DFT results

PdCo3 [P-6m2, #187] by PBEsol -> cell volume per atom 11.6 Å3/atom
MgZn3O4 [P3m1], neutral Mg vacancy, 32-atom cell by LDA (remark: doubtful: the moment doesn't fit the electron count, so bands are partly filled on this k-mesh) -> net magnetic moment of the simulation cell (spin only) 1.494 μB, largest atomic spin magnetic moment 0.269 μB
LaY3Se4 [Pm-3m, #221] by vdW-DF -> formation energy -1.82 eV/atom
MgAl [R-3m, #166], (10-10) slab, 4.4 Å film by PBE (remark: doubtful) -> near-Fermi-level density of states (DOS, window half-width ≈ 0.2 eV) 0.478 states/eV per atom
CuAl5 [P2/m, #10], (001) slab, 6.7 Å film by PBE -> work function 4.04 eV
A15 Cr3Ge, substitutional vanadium on the Cr site, 4.17% V by PBEsol -> near-Fermi-level density of states (DOS, window half-width ≈ 0.4 eV) 0.729 states/eV per atom
wurtzite SiC, (10-10) slab, 8.0 Å film, hydrogen-capped by RPBE -> conduction band minimum below the vacuum level 1.89 eV
LiGaS2 [I-42d, #122], substitutional As on the S site (As_S), 1 in 16 by HSE06@PBE -> theoretical widest band gap in the vicinity of the Fermi level 1.687 eV, theoretical HOMO-LUMO energy gap ΔEHL 1.450 eV, net magnetic moment of the simulation cell (spin only) 1 μB, largest atomic spin magnetic moment 0.290 μB [experimental value: undoped LiGaS2 (Pna21): band gap = 3.93 eV (300 K, optical absorption)]
half-Heusler ScPdSb [F-43m], (110) surface, 6.7 Å film by PBEsol (remark: doubtful) -> work function 4.04 eV
MoSSe [P-3m1, #164] by HSE06 -> theoretical energy gap 1.09 eV [experimental value: MoSSe (P3m1): band gap = 1.96 eV (film, 1 layer, 13 K, scanning tunnelling spectroscopy)]
LaSiGeTaO8 [I-4m2, #119], (100) slab, 6.9 Å film by r²SCAN -> conduction band minimum below the vacuum level 3.96 eV
Mo2Re [Fmmm, #69], (100) slab, 4.7 Å film by LDA -> near-Fermi-level density of states (DOS, window half-width ≈ 0.2 eV) 1.383 states/eV per atom
Nb2Cr2CN [P4mm] by r²SCAN -> formation energy -0.57 eV/atom
HfTaSe4 [P2/m, #10], freestanding sheet, 1 layer by rev-vdW-DF2 (remark: doubtful: it includes the strain energy of another functional's geometry) -> formation energy -0.95 eV/atom
HgZnSeTe [P3m1], (11-20) surface, 6.5 Å film by PBEsol+D3(BJ) -> theoretical minimum direct band gap 1.366 eV
NbMo2S3Se3 [P3m1, #156], neutral S vacancy defect (Vac_S) (site 1 of 3), 36-atom cell by SCAN -> near-Fermi-level density of states (DOS, window half-width ≈ 0.4 eV) 0.240 states/eV per atom
chalcopyrite CdGeAs2 by r²SCAN -> elastic stiffness constant C44 41.83 GPa, ν_VRH 0.285, isotropic aggregate VP 4.319 km s⁻¹, speed of sound (shear waves, polycrystal) 2.370 km s⁻¹, θD^el 267.9 K [experimental value: C44 = 43.2 GPa (single crystal), Poisson's ratio = 0.32, longitudinal speed of sound = 3.78 km/s, Debye temperature = 257 K (chalcopyrite, 4.2 K, from elastic constants)]
InAl2P3 [Cm], Hf substituting for In (site 2 of 2), 1 in 6 by PBE (remark: doubtful: the moment doesn't fit the electron count, so bands are partly filled on this k-mesh) -> theoretical widest band gap in the vicinity of the Fermi level 1.502 eV, theoretical HOMO-LUMO energy gap ΔEHL 0.000 eV
LaSi2NbO8 [I-4m2, #119], (100) slab, 6.9 Å film by PBEsol -> conduction band minimum below the vacuum level 4.59 eV
Ge4STe2Se [Pm, #6] by rVV10 -> formation energy -0.19 eV/atom
SnSi2 [I4/mmm, #139] by PBEsol -> formation energy 0.30 eV/atom
body-centered tetragonal In, (001) slab, 9.0 Å film by LDA -> near-Fermi-level density of states (DOS, window half-width ≈ 0.2 eV) 0.496 states/eV per atom
Cd2HgSTe2 [Imm2] by r²SCAN -> cell volume per atom 31.9 Å3/atom
ZrSi2 [Fddd] by PBEsol -> cell volume per atom 16.2 Å3/atom [experimental value: ZrSi2 (Cmcm): volume = 16.71 Å³/atom (diffraction)]
NbWSe4 [C2/m], sheet, 2 layers by LDA -> work function 5.70 eV
YNbO4 [P2/c, #13] by SevenNet-l3i5 (machine-learned potential) -> lowest ω_opt(Γ) (< 0 if imaginary) 123.0 cm-1
Be2GaTi3 [P-3m1, #164], neutral Be-on-Ti antisite (Be_Ti) (next to 6 Be, 2 Ga and 6 Ti), 36-atom cell by r²SCAN -> mean outward NN displacement Δr around the defect -0.117 Å, largest atomic shift in the host crystal 0.300 Å
Ti4Fe3Co [Im-3m, #229] by EAM (force field) -> cell volume per atom 14.1 Å3/atom
WCrSi4 [C2/m, #12], (100) slab, 3.8 Å film by PBEsol (remark: doubtful) -> surface energy 2.61 J/m2
Pt4GeSi3 [Pmc2_1, #26], neutral Si vacancy defect (Vac_Si) (site 2 of 3), 32-atom cell by LAK -> near-Fermi-level density of states (DOS, window half-width ≈ 0.4 eV) 0.218 states/eV per atom
Si2C [Imm2], (100) surface, 9.7 Å film by PBE -> surface energy 1.47 J/m2
B2 WMo [Pm-3m, #221], (110) slab, 8.9 Å film by r²SCAN -> surface energy 3.27 J/m2